DFT results

With PBE+D3(BJ), we obtain for a sheet of Janus SnSSe [P3m1] (3 layers) a theoretical bandgap energy of 0.64 eV. Experimentally, SnSSe (alloy, P-3m1) has a band gap of 1.59 eV (nanostructure, diffuse reflectance). With DFT (PBEsol), we obtain for a neutral P-on-Ga antisite (P_Ga) (site 3 of 6) in Ga₃PAs₂ [P3m1] (36-atom cell) (remark: doubtful) a total spin magnetic moment of the cell of 0.149 Bohr magnetons and a maximum spin magnetic moment on a single atom of 0.019 Bohr magnetons. With PBE+D3(BJ), we obtain for a sheet of GaTe [R3m] (4 layers) (remark: doubtful) an IP of 4.64 eV. In the lab, GaTe (C2/m) shows an ionisation energy of 4.95 eV. Calculations on AlGaInAs₃ [Imm2] with DFT (PBEsol) yield an enthalpy of formation of -0.30 eV per atom.